Crystal	Symmetry	Case	Method	Remark	Result	experimental value
TaHfSi2	Pmmn	-	PBEsol	-	ρ_calc 10.54 g cm⁻³; mean nearest-neighbour distance 2.622 Å; unit-cell edge length a 3.681 Å; cell length b 7.494 Å; lattice parameter c 4.749 Å; mean distance d_avg of the 12 nearest atoms from the Ta site 2.887 Å	-
Li3Bi	P6_3/mmc	-	r2SCAN	-	ρ_calc 4.804 g cm⁻³; mean nearest-neighbour distance 2.837 Å; unit-cell edge length a 6.135 Å; lattice parameter c 4.873 Å; mean distance d_avg of the 12 nearest atoms from the Li site 3.057 Å	Li3Bi (cubic, Fm-3m): density = 4.98 g/cm³
Pt2CoPdGe2Si2	Pm	-	PBEsol	-	ρ_calc 10.82 g cm⁻³; mean nearest-neighbour distance 2.385 Å; unit-cell edge length a 5.483 Å; cell length b 3.511 Å; lattice parameter c 6.036 Å; conventional unit cell angle β 90.24 °	-
PtIrNi2Si2	P3m1	-	LDA	-	ρ_calc 12.19 g cm⁻³; mean nearest-neighbour distance 2.321 Å; unit-cell edge length a 3.882 Å; lattice parameter c 5.852 Å; mean distance d_avg of the 10 nearest atoms from the Ir site 2.601 Å	-
LiAuB2C2	Imm2	-	PBEsol	-	ρ_calc 7.286 g cm⁻³; mean nearest-neighbour distance 1.830 Å; unit-cell edge length a 2.732 Å; cell length b 17.29 Å; lattice parameter c 4.815 Å; mean distance d_avg of the 18 nearest atoms from the Au site 2.744 Å	-
cubic double perovskite Sr2CdWO6	-	-	r2SCAN	-	ρ_calc 6.770 g cm⁻³; mean nearest-neighbour distance 2.138 Å; unit-cell edge length a 8.227 Å; shortest W nearest-neighbor distance 1.907 Å	-
La2O3	Pbcn	-	r2SCAN	-	ρ_calc 6.294 g cm⁻³; mean nearest-neighbour distance 2.385 Å; unit-cell edge length a 8.911 Å; cell length b 6.183 Å; lattice parameter c 6.241 Å; mean distance d_avg of the 6 nearest atoms from the La site 2.455 Å	La2O3 (P-3m1): density = 6.58 g/cm³
MgCdZn2Se4	P3m1	-	PBE	-	ρ_calc 4.659 g cm⁻³; mean nearest-neighbour distance 2.527 Å; unit-cell edge length a 4.180 Å; lattice parameter c 13.74 Å; mean distance d_avg of the 4 nearest atoms from the Se site 2.567 Å	-
Co3Pd	C2/m	-	PBE	-	ρ_calc 9.624 g cm⁻³; mean nearest-neighbour distance 2.497 Å; unit-cell edge length a 8.528 Å; cell length b 2.610 Å; lattice parameter c 4.477 Å; conventional unit cell angle β 101.3 °	-
B2 MnZn	Pm-3m	-	PBE	not the ground state	ρ_calc 7.409 g cm⁻³; mean nearest-neighbour distance 2.597 Å; unit-cell edge length a 2.999 Å; mean distance d_avg of the 8 nearest atoms from the Mn site 2.597 Å	a = 3.07 Å (diffraction)
Rb3CoF6	I4/mmm	-	PBEsol	-	ρ_calc 3.766 g cm⁻³; mean nearest-neighbour distance 2.154 Å; unit-cell edge length a 6.325 Å; lattice parameter c 9.464 Å; mean distance d_avg of the 6 nearest atoms from the Co site 1.932 Å	-
TiO2	Fd-3m	-1.2% biaxial strain in the (001) plane	PBEsol	-	ρ_calc 1.837 g cm⁻³; mean nearest-neighbour distance 1.803 Å; shortest O nearest-neighbour distance 1.803 Å; longest O–X distance (X = first-shell neighbor) 1.803 Å; ε_⊥ (normal to the (001) plane) 1.866 %	unstrained TiO2 (phase not stated): density = 4.17 g/cm³
In3Al	I4/mmm	-	PBEsol	-	ρ_calc 6.624 g cm⁻³; mean nearest-neighbour distance 3.149 Å; unit-cell edge length a 4.736 Å; lattice parameter c 8.303 Å; mean distance d_avg of the 12 nearest atoms from the In site 3.216 Å	-
wurtzite AlP	P63mc	-	PBE	-	ρ_calc 2.307 g cm⁻³; mean nearest-neighbour distance 2.381 Å; unit-cell edge length a 3.886 Å; lattice parameter c 6.379 Å; mean distance d_avg of the 4 nearest atoms from the P site 2.384 Å	AlP (cubic, F-43m): density = 2.4 g/cm³ (300 K)
Co	I4/mmm	-	PBEsol	-	ρ_calc 9.287 g cm⁻³; mean nearest-neighbour distance 2.395 Å; unit-cell edge length a 2.836 Å; lattice parameter c 2.621 Å; mean distance d_avg of the 10 nearest atoms from the Co site 2.440 Å	Co (bct (tetragonally distorted bcc), I4/mmm): a = 2.87, c = 2.792 Å (pseudomorphic strained film on Fe(001), up to 15 A thick, quantitative LEED); Co (α): density = 8.9 g/cm³ (293 K)
NiP	P6_3/mmc	-	PBE	-	ρ_calc 5.915 g cm⁻³; mean nearest-neighbour distance 2.336 Å; unit-cell edge length a 3.445 Å; lattice parameter c 4.898 Å; mean distance d_avg of the 6 nearest atoms from the P site 2.336 Å	-
CaC2-type LuC2	-	-	PBEsol	-	ρ_calc 8.949 g cm⁻³; mean nearest-neighbour distance 1.652 Å; unit-cell edge length a 3.510 Å; lattice parameter c 5.993 Å; mean distance d_avg of the 10 nearest atoms from the Lu site 2.522 Å	density = 8.728 g/cm³ (X-ray), a = 3.563, c = 5.964 Å (diffraction)
Al4NPAs2	P-42m	-	PBEsol	-	ρ_calc 3.417 g cm⁻³; mean nearest-neighbour distance 2.149 Å; unit-cell edge length a 5.276 Å; lattice parameter c 5.285 Å; avg. 1NN shell distance (Al site) 2.000 Å	-
AuMnV2O7	C2	-	PBE	-	ρ_calc 5.264 g cm⁻³; mean nearest-neighbour distance 1.781 Å; unit-cell edge length a 7.519 Å; cell length b 8.086 Å; lattice parameter c 5.123 Å; conventional unit cell angle β 109.3 °	-
LiAgGa2	Fm-3m	-	PBEsol	-	ρ_calc 6.713 g cm⁻³; mean nearest-neighbour distance 2.733 Å; unit-cell edge length a 6.313 Å; mean distance d_avg of the 8 nearest atoms from the Ag site 2.733 Å	-
Mg2SSe	P3m1	-	PBEsol	-	ρ_calc 2.731 g cm⁻³; mean nearest-neighbour distance 2.478 Å; unit-cell edge length a 4.119 Å; lattice parameter c 6.606 Å; mean distance d_avg of the 4 nearest atoms from the Mg site 2.509 Å	-
VPt3SSe7	P3m1	-	rev-vdW-DF2	-	ρ_calc 8.256 g cm⁻³; mean nearest-neighbour distance 2.512 Å; unit-cell edge length a 3.708 Å; lattice parameter c 20.62 Å; mean distance d_avg of the 6 nearest atoms from the V site 2.511 Å	-
CuGe2	I4/mmm	-	PBEsol	-	ρ_calc 7.227 g cm⁻³; mean nearest-neighbour distance 2.605 Å; unit-cell edge length a 3.497 Å; lattice parameter c 7.845 Å; shortest Cu nearest-neighbor distance 2.605 Å	-
IrPt7Ge2Si6	Pm	-	PBE	-	ρ_calc 12.45 g cm⁻³; mean nearest-neighbour distance 2.439 Å; unit-cell edge length a 5.647 Å; cell length b 3.644 Å; lattice parameter c 12.13 Å; conventional unit cell angle β 90.36 °	-